DFT results

| Compound | Symmetry | Case | Method | Remark | Result | expt. |
|---|---|---|---|---|---|---|
| AlB2-type uranium diboride | - | - | HSE06+D3 | - | spin moment of U 1.01 μB | - |
| wurtzite cadmium selenide | - | using the r2SCAN-rVV10 relaxed structure | G₀W₀@PBE | - | theoretical least direct gap 1.54 eV | band gap 1.73 eV (wurtzite) |
| Ta | Im-3m | - | optB86b-vdW | - | elastic constant C33 277 GPa; elastic constant C44 72.6 GPa; elastic constant C66 72.6 GPa | C44 82.6 GPa (cubic, single crystal, 298 K) |
| NdGaO3 | Pnma | - | r²SCAN | - | longitudinal speed of sound 6.38 km/s; transverse speed of sound 3.46 km/s; Debye temperature 506 K | Debye temperature 514.2 K (77 K, from elastic constants, ultrasonic elastic constants) |
| xenotime thulium phosphate | - | - | BLYP | - | isotropic shear modulus 66.7 GPa; isotropic Young's modulus 172 GPa; isotropic Poisson's ratio 0.288; elastic constant C11 246 GPa; elastic constant C12 26.1 GPa; elastic constant C13 92.7 GPa | Young's modulus 162 GPa (polycrystal, 98% dense), Poisson's ratio 0.303 (polycrystal, 98% dense) |
| AgPdI₃O₉ | P1̄, no. 2 | on the r2SCAN structure | PBE0 | - | theoretical least direct gap 4.14 eV | - |
| CrB-type ScSi | Cmcm | on the r2SCAN structure | RPA | - | cohesive energy 4.99 eV per atom | - |
| β-potassium sulfate | - | - | r²SCAN+D3 | - | isotropic shear modulus 20.9 GPa; isotropic Young's modulus 52.9 GPa; isotropic Poisson's ratio 0.266; elastic constant C11 70.5 GPa; elastic constant C12 25.4 GPa; elastic constant C13 23.8 GPa | shear modulus 17.4 GPa, Young's modulus 44.1 GPa, Poisson's ratio 0.27 |
| Cs2ZnGe3Te8 | P212121 | - | PBEsol | - | theoretical band gap 0.41 eV | band gap 1.07 eV (orthorhombic) |
| LuPrSe$_{3}$ | Cmcm, no. 63 | - | r²SCAN+D3 | 4f levels left out | theoretical least direct gap 1.18 eV | - |
| Ti$_{2}$Na$_{2}$As$_{2}$O | I4/mmm, no. 139 | - | vdW-DF-cx | - | volume 17.8 Å³ per atom | - |
| Mn5Si3O12 | Ia-3d | - | vdW-DF3-opt2 | - | formation energy -2.15 eV per atom | - |
| PbCuAsS3 | Pmn21 | - | revPBE+D3 | - | lattice constant a 7.587 Å; lattice constant b 7.933 Å; lattice constant c 8.481 Å | a = 7.636, b = 8.081, c = 8.747 Å (diffraction, on the paper's own axes) |
| CsScSe$_{2}$O$_{6}$ | Pnma, no. 62 | - | r²SCANh | - | theoretical band gap 5.64 eV | optical gap 5.2 eV (298 K, UV-vis diffuse reflectance) |
| L21 AlZrNi$_{2}$ | - | - | B3LYP | - | formation energy -0.67 eV per atom | - |
| double perovskite NbInCa$_{2}$O$_{6}$ | - | - | r²SCAN+D3 | - | electronic permittivity 4.38 | - |
| monoclinic CaSi$_{2}$O$_{5}$ | - | - | LAK | - | volume 10.1 Å³ per atom | volume 10.00 Å³/atom (diffraction) |
| GaInO$_{3}$ II | - | geometry optimized with r2SCAN | G₀W₀@r²SCAN, plus r²SCAN's shift by spin-orbit coupling | - | theoretical least direct gap 3.94 eV | GaInO3 (β-Ga2O3 type, C2/m): band gap 3.3 eV (approximate) |
| Mn5Si3-type Zr$_{5}$Si$_{3}$ | P6$_{3}$/mcm, no. 193 | - | r²SCAN+D4 | - | volume 19.2 Å³ per atom | volume 18.71 Å³/atom (diffraction) |
| CsCl-type cesium iodide | Pm$\bar{3}$m, no. 221 | - | B3LYP | - | isotropic shear modulus 4.27 GPa; isotropic Young's modulus 11.0 GPa; isotropic Poisson's ratio 0.289; elastic constant C11 20.0 GPa; elastic constant C12 3.1 GPa; elastic constant C13 3.1 GPa | shear modulus 7.1 GPa (cubic, 293 K, polycrystalline average calculated from single-crystal elastic data), Young's modulus 18 GPa (cubic, polycrystal, 293 K), Poisson's ratio 0.27 (cubic, polycrystal, 293 K), C11 24.34 GPa (single crystal, 298 K), C12 6.7 GPa (300 K) |
| Cs2PdSe8 | I41/acd | - | BLYP | - | volume 41.5 Å³ per atom | - |
| Mg$_{10}$Si$_{3}$O$_{18}$H$_{4}$ | Pnn2, no. 34 | - | r²SCAN+D4 | - | elastic constant C33 296 GPa; elastic constant C44 94.9 GPa; elastic constant C66 94.9 GPa | - |
| zinc-blende ZnSe | F$\bar{4}$3m, no. 216 | geometry optimized with r2SCAN | G₀W₀@HSE06 | - | theoretical least direct gap 3.01 eV | band gap 2.58 eV (298 K) |
| monoclinic lithium carbonate | - | - | rev-vdW-DF2 | - | theoretical least direct gap 5.19 eV | optical gap 7.5 eV (roughly, between 7.1 and 7.6 eV by the onset's assumed shape, at 295 K, by reflection electron energy loss spectroscopy) |
| CaTi2O4-type magnesium chromite | - | - | BLYP | - | formation energy -2.28 eV per atom | MgCr2O4 (Fd-3m): formation enthalpy -1786.1 kJ/mol (298 K) |
| hcp Co | P63/mmc | - | AM05 | - | longitudinal speed of sound 6.60 km/s; transverse speed of sound 3.63 km/s; Debye temperature 552 K | longitudinal speed of sound 5.73 km/s (polycrystal), transverse speed of sound 3.037 km/s (hcp, polycrystal), Debye temperature 445 K (compiled low-temperature limit) |
| cubic cesium lead chloride | Pm$\bar{3}$m, no. 221 | - | PBE0 | - | theoretical least direct gap 3.50 eV | - |
| indium(III) telluride | Imm2, no. 44 | - | LDA | - | volume 33.7 Å³ per atom | In2Te3 (F-43m): volume 35.18 Å³/atom (diffraction) |
| rutile iron(II) fluoride | P4$_{2}$/mnm, no. 136 | - | vdW-DF2 | - | bulk modulus 93 GPa | bulk modulus 101 GPa (rutile, ultrasonic) |
| Au$_{2}$Hf | I4/mmm, no. 139 | - | BLYP | - | lattice constant a 3.663 Å; lattice constant c 8.865 Å | a = 3.52 Å (MoSi2 type) |
| FeB-type NiY | - | - | vdW-DF2 | - | volume 21.3 Å³ per atom | volume 20.34 Å³/atom (diffraction) |
| Hg3Se2Br2 | C2/m | - | OFR2 | - | theoretical least direct gap 1.54 eV | band gap 2.22 eV (direct) |